formula, symmetry, experiment, theory, result
ordered MoAs0.5P1.5, Cm, -, r²SCAN, Mo 4d orbital occupancy per atom 5.5; occupied Mo 4d band center relative to the Fermi level -3.08 eV; As 4s orbital occupancy per atom 1.6; occupied As 4s band center relative to the Fermi level -11.51 eV; As 4p orbital occupancy per atom 3.3; occupied As 4p band center relative to the Fermi level -4.07 eV
RbMgMoF6, Imma, -, r2SCAN+U, E above hull 0.0 meV per atom; density 3.64 g/cm3
CuPtW, P4/nmm, -, r²SCAN, volume-normalised absorption cross-section of a small spherical particle in water over 400–700 nm 11 μm²/μm³; volume-normalised absorption cross-section of a small spherical particle in water over 700–1350 nm 3.3 μm²/μm³
ordered LiTa0.5Nb0.5O3, R3, -, r²SCAN, mean Li Bader volume 3.1 Å3; mean Ta Bader volume 9.1 Å3; mean Nb Bader volume 9.0 Å3; mean O Bader volume 13.5 Å3
TiCr5P3, P21/m, -, r²SCAN, Ti 3d partial density of states at the Fermi level per eV per Ti atom 0.75; Cr 3d partial density of states at the Fermi level per eV per Cr atom 0.57; P 3p partial density of states at the Fermi level per eV per P atom 0.076
C34H20F4O2, P-1, -, r2SCAN+rVV10 shifted to the HSE06 gap, n_∞ 2.23; electronic part of the relative permittivity (ε_el) 4.99; index of refraction n for 589 nm light 2.09; optical birefringence (λ → ∞) 1.314; birefringence Δn at 589 nm 0.526; threshold energy for direct absorption of 1 per micrometer 1.59 eV
tetragonal NaNbO3, P4/mbm, "NaNbO3 (Pmc21): quadrupole coupling 2.1 MHz (for Na, for ²³Na, the larger of two sites, by nuclear magnetic resonance, on a sample made by solid-state synthesis), field gradient asymmetry 0.7 (for Nb, give or take 0.1, by nuclear magnetic resonance)", r²SCAN, electric field gradient (EFG) V_zz at sodium nuclei 1.08 ×10²¹ V/m²; η of the EFG at Na 0.47; Na quadrupolar coupling magnitude 2.70 MHz; maximum sodium nuclear quadrupole resonance (NQR) frequency 1.40 MHz; electric field gradient (EFG) V_zz at niobium nuclei 0.35 ×10²¹ V/m²; η of the EFG at Nb 0.00
La3Na4ScTe8, R-3m, -, r2SCAN+rVV10, Bader partial charge averaged over Na sites 0.86 e; Bader partial charge averaged over La sites 1.74 e; Bader partial charge averaged over Sc sites 1.74 e; Bader partial charge averaged over Te sites -1.30 e
Sr2ScO3F, P4/nmm, -, r2SCAN shifted to the HSE06 gap, threshold energy for direct absorption of 1 per micrometer 6.00 eV; calculated E_onset − E_g 0.78 eV; threshold energy for direct absorption of 10 per micrometer 6.32 eV; optical absorption coefficient for vertical transitions at a wavelength of 589 nm 0.00 per μm; ideal PCE at 0.5 μm absorber thickness (direct transitions only) 0.0 %
CaMgSe2, P4/mmm, -, r2SCAN shifted to the HSE06 gap, n_∞ 2.39; electronic part of the relative permittivity (ε_el) 5.72; index of refraction n for 589 nm light 2.56; optical birefringence (λ → ∞) 0.002; birefringence Δn at 589 nm 0.004; threshold energy for direct absorption of 1 per micrometer 2.35 eV
YPdSb2, P4/nmm, -, r²SCAN, plasma frequency 4.51 eV; Fermi-surface rms average of v_F 5.85 ×10⁵ m/s; ρ·λ 15.4 ×10⁻¹⁶ Ω m²; lowest plasma frequency ω_p 2.89 eV; Drude plasma energy (maximum over directions) 5.13 eV; product of bulk resistivity and mean free path (ρ_0λ) along the optimal axis 12.1 ×10⁻¹⁶ Ω m²
spinel CdIn2Se4, -, -, r2SCAN+rVV10 shifted to the HSE06 gap, n_∞ 2.79; electronic part of the relative permittivity (ε_el) 7.76; index of refraction n for 589 nm light 3.04; threshold energy for direct absorption of 1 per micrometer 1.50 eV; calculated E_onset − E_g 0.36 eV; threshold energy for direct absorption of 10 per micrometer 2.80 eV
Th2In, I4/mcm, -, r²SCAN, DOS(E_F) (with SOC) 0.78 per eV per atom
Br4LiTlZn, P21/m, -, r2SCAN+rVV10, Br 4p-band center vs. VBM (occupied states) -1.51 eV
Al3CuY2, Cm, -, r²SCAN, mean Y Bader volume 16.7 Å3; mean Cu Bader volume 23.9 Å3; mean Al Bader volume 21.4 Å3
Ba4SnTe5, I4, -, r2SCAN+rVV10, electric field gradient (EFG) V_zz at barium nuclei -1.63 ×10²¹ V/m²; η of the EFG at Ba 1; Ba quadrupolar coupling magnitude 9.28 MHz; maximum barium nuclear quadrupole resonance (NQR) frequency 5.35 MHz; electric field gradient (EFG) V_zz at tin nuclei -10.8 ×10²¹ V/m²; η of the EFG at Sn 0.00
IrK3O5, P3121, -, r²SCAN, mean K Bader volume 19.5 Å3; mean Ir Bader volume 12.5 Å3; mean O Bader volume 16.9 Å3
FO2V, P1, -, r²SCAN, formation energy -2.62 eV/atom
Ag2Au7, P-62m, -, r²SCAN, formation energy -0.01 eV/atom
FeNbO4, Pna21, -, r2SCAN+U shifted to the HSE06 gap, threshold energy for direct absorption of 1 per micrometer 3.74 eV; calculated E_onset − E_g 0.16 eV; threshold energy for direct absorption of 10 per micrometer 3.95 eV; optical absorption coefficient for vertical transitions at a wavelength of 589 nm 0.00 per μm; ideal PCE at 0.5 μm absorber thickness (direct transitions only) 0.4 %
TiCrSi2, Pbam, -, r²SCAN, mean Ti Bader volume 10.0 Å3; mean Cr Bader volume 11.1 Å3; mean Si Bader volume 16.1 Å3
Ca3InN3, P21/c, -, r²SCAN, electric field gradient (EFG) V_zz at indium nuclei -13.7 ×10²¹ V/m²; η of the EFG at In 0.61; In quadrupolar coupling magnitude 256 MHz; maximum indium nuclear quadrupole resonance (NQR) frequency 41.4 MHz
Na2BiInTe4, P2/m, -, r2SCAN+rVV10, formation energy -0.66 eV/atom
Ba4Cu, I4/m, -, r²SCAN, plasma frequency 1.74 eV; Fermi-surface rms average of v_F 2.55 ×10⁵ m/s; ρ·λ 45.0 ×10⁻¹⁶ Ω m²; lowest plasma frequency ω_p 1.28 eV; Drude plasma energy (maximum over directions) 2.41 eV; product of bulk resistivity and mean free path (ρ_0λ) along the optimal axis 25.4 ×10⁻¹⁶ Ω m²
Ir2MoV, P4/mmm, -, r²SCAN, absorptive part of the interband relative permittivity at 3 eV 27; absorptive part of the interband relative permittivity at 5 eV 12
CrNb2O6, C2/c, -, r²SCAN, critical temperature for antiferromagnetic order 39 K; magnetic ordering temperature in the mean-field approximation 267 K; paramagnetic Curie temperature θ_p -266 K; magnon bandwidth W 35 meV; highest magnon speed 15 km s⁻¹
Eu2O2(SO4), C2/c, -, r²SCAN, Bader partial charge averaged over Eu sites 2.13 e; Bader partial charge averaged over S sites 4.09 e; Bader partial charge averaged over O sites -1.39 e
Ti2AgZn3, P4/mmm, -, r²SCAN, formation energy -0.19 eV/atom
AgPd6Sc, P4/mmm, -, r²SCAN, reflectance trough wavelength 620 nm; R_min at the reflectivity dip 49 %
GeO6Ti2, P42/mnm, -, r²SCAN, Ge quadrupolar coupling magnitude 19.3 MHz; maximum germanium nuclear quadrupole resonance (NQR) frequency 3.19 MHz
Bi2S6O21, P-1, -, r2SCAN + spin-orbit coupling, spin-splitting energy ΔE (VB) 0.00 meV; valence-band spin-splitting strength α_v 0.00 eV Å; magnitude of the conduction-band spin splitting 0.00 meV; spin-splitting strength α in the conduction band 0.00 eV Å
Au3Cs4Na, Pmm2, -, r²SCAN, solar absorptance of an opaque sample 72 %; daylight transmission at 10 nm thickness 60 %; spectral extent of optical hyperbolicity 0.00 eV; average interband ε₂ between 800 and 2500 nm 9.3